First-principles data

ordered W<sub>0.5</sub>Mo<sub>0.5</sub> (space group R3), ε_[1-100] = -0.5%, uniaxial; DFT (PBE); lattice constant c 8.778 Å; theoretical density 14.38 g/cm3; mean nearest-neighbor separation 2.599 Å; minimum first-shell coordination distance d<sub>min</sub> of W 2.524 Å; maximum distance from W to its first-shell neighbors 3.110 Å; mean lateral strain ε<sub>lat</sub> 0.171 %
Ag2NiSn (space group F-43m), -1.5% uniaxial strain along [001]; LAK; D(E) averaged from about 0.2 eV below to about 0.2 eV above E<sub>F</sub> 0.378 states/eV per atom; mean carrier speed at the Fermi energy 8.931 10⁵ m/s
WVTi<sub>2</sub>Si<sub>8</sub> (space group C222), ε<sub>biax</sub> = -1% in the (001) plane; r2SCAN meta-GGA; lattice parameter a 8.078 Å; b 8.391 Å; lattice constant c 4.675 Å; theoretical density 5.819 g/cm3; mean nearest-neighbor separation 2.475 Å; minimum first-shell coordination distance d<sub>min</sub> of W 2.551 Å
Fe<sub>5</sub>Mn<sub>3</sub> (space group Im-3m); DFT (PBEsol); enthalpy of formation 0.09 eV/atom
Ti4CN3 (space group Pm-3m); DFT-LDA; D(E) averaged from about 0.2 eV below to about 0.2 eV above E<sub>F</sub> 0.365 states/eV per atom
ZnCa<sub>2</sub>N<sub>2</sub> (space group I4/mmm), ε_[110] = -1.2%, uniaxial; DFT (PBE) (remark: without LO-TO splitting); maximum zone-center phonon frequency (no LO-TO splitting) 655 cm⁻¹
ordered InSe<sub>0.75</sub>S<sub>0.25</sub> (space group P3m1), ε<sub>biax</sub> = -2% in the (0001) plane; DFT-LDA; V/N 26.8 Å³/atom
GaAlAs2 (space group P3m1), on the lattice of GaAlP2; DFT (PBEsol); hole effective mass m<sub>h</sub>* harmonically averaged over directions 0.217 m₀
MgSnZn2O4 (space group P-42m); DFT (PBE); V/N 14.0 Å³/atom
BiTaCs<sub>2</sub>S<sub>6</sub> (space group Fm-3m); DFT (PBE); D(E) averaged from about 0.2 eV below to about 0.2 eV above E<sub>F</sub> 0.795 states/eV per atom
Sn<sub>4</sub>La<sub>3</sub> (space group Cmcm), ε_[010] = -1.5%, uniaxial; DFT (PBE); maximum distance from La to its first-shell neighbors 3.550 Å; mean lateral strain ε<sub>lat</sub> 0.439 %
ZnNiSb (space group F-43m), ε_[111] = +1.5%, uniaxial; DFT-LDA; D(E) averaged from about 0.2 eV below to about 0.2 eV above E<sub>F</sub> 0.374 states/eV per atom; mean carrier speed at the Fermi energy 8.333 10⁵ m/s
fluorite-type MgF<sub>2</sub>, 8 GPa; DFT (PBE); V/N 9.7 Å³/atom; vs expt.: MgF2 (P42/mnm) at ambient pressure: volume 10.88 Å³/atom (diffraction)
Ge<sub>2</sub>SiN<sub>4</sub> (space group Cc), 16 GPa; PBE+D3(BJ) (remark: doubtful); hole effective mass m<sub>h</sub>* harmonically averaged over directions 1.287 m₀
Mg2C (space group Fm-3m), -3.6% uniaxial strain along [001], other dimensions held; DFT-LDA; hole effective mass m<sub>h</sub>* harmonically averaged over directions 0.430 m₀; energy relative to the unstrained structure 16.74 meV/atom; uniaxial tensile stress (negative in compression) -11.74 GPa
orthorhombic tridymite (SiO<sub>2</sub>) (space group C222<sub>1</sub>), ε<sub>biax</sub> = +1.5% in the (001) plane; DFT (PBEsol); lattice parameter a 5.074 Å; b 9.009 Å; lattice constant c 8.328 Å; theoretical density 2.097 g/cm3; mean nearest-neighbor separation 1.615 Å; minimum first-shell coordination distance d<sub>min</sub> of Si 1.610 Å; vs expt.: SiO2 (C2221): a = 5.034, b = 8.755, c = 8.212 Å (diffraction, on the paper's own axes); unstrained SiO2 (α-tridymite, C2221): density 2.26 g/cm³ (natural mineral)
ordered Hf<sub>0.5</sub>Zr<sub>0.5</sub> (space group R-3m); SevenNet-l3i5 (machine-learned potential) (remark: without LO-TO splitting); maximum zone-center phonon frequency (no LO-TO splitting) 89 cm⁻¹
Ni<sub>3</sub>Pd<sub>3</sub>GeSi<sub>2</sub> (space group P-6), ε<sub>biax</sub> = +1.5% in the (0001) plane; PBE+rVV10L; D(E) averaged from about 0.2 eV below to about 0.2 eV above E<sub>F</sub> 0.265 states/eV per atom
hexagonal La<sub>2</sub>O<sub>2</sub>S (space group P-3m1), ε_[0001] = -1.2%, uniaxial; DFT (PBEsol); calculated smallest valence-to-conduction band gap at the same k-point 3.252 eV
AlYO<sub>3</sub> (space group Imma), ε<sub>biax</sub> = +1% in the (001) plane; DFT (PBEsol); electron band mass 0.80 m₀
NbZr<sub>2</sub>HfO<sub>8</sub> (space group Pmm2), ε_[100] = -3%, uniaxial; DFT (PBEsol) (remark: doubtful); D(E) averaged from about 0.4 eV below to about 0.4 eV above E<sub>F</sub> 0.262 states/eV per atom
Al<sub>6</sub>Pt<sub>3</sub>Co (space group P3m1); DFT (PBE); V/N 15.7 Å³/atom
WSSe, 2D form, -1.5% in-plane biaxial strain; GFN1-xTB (tight binding) (remark: without LO-TO splitting); maximum zone-center phonon frequency (no LO-TO splitting) 430 cm⁻¹
Zr<sub>2</sub>PbSrO<sub>6</sub> (space group I-42m), ε_[100] = +2%, uniaxial; DFT (PBEsol); V/N 14.0 Å³/atom
ordered In<sub>0.8</sub>Ga<sub>0.2</sub>P<sub>0.8</sub>As<sub>0.2</sub> (space group Cm); SevenNet-l3i5 (machine-learned potential); V/N 25.9 Å³/atom
Ge2BiSbSe5 (space group R3m); DFT-LDA; enthalpy of formation -0.22 eV/atom
In3GaSe2S2 (space group P3m1); DFT-LDA; calculated VBM–CBM gap 0.32 eV
In4PN3 (space group P-43m); WC; V/N 17.6 Å³/atom
marcasite-type RuP2 (space group Pnnm), +3% uniaxial strain along [100], other dimensions held; DFT (PBEsol); min. optical phonon freq. at Γ (imag. as negative) 184.9 cm⁻¹
ordered Na<sub>0.75</sub>Li<sub>0.25</sub>S (space group P-3m1), ε<sub>biax</sub> = +1.2% in the (0001) plane; vdW-DF-cx (remark: doubtful); hole effective mass m<sub>h</sub>* harmonically averaged over directions 1.220 m₀
bulk Janus 3R-MoSSe, ε_[11-20] = -1%, uniaxial; HSE06@PBE; calculated VBM–CBM gap 1.11 eV; vs expt.: MoSSe (P3m1): optical gap 1.68 eV (film, 1 layer, photoluminescence)
cubic LaCoO3 (space group Pm-3m), at 7.5 GPa; r2SCAN+rVV10 (remark: doubtful); maximum local spin moment 1.489 μB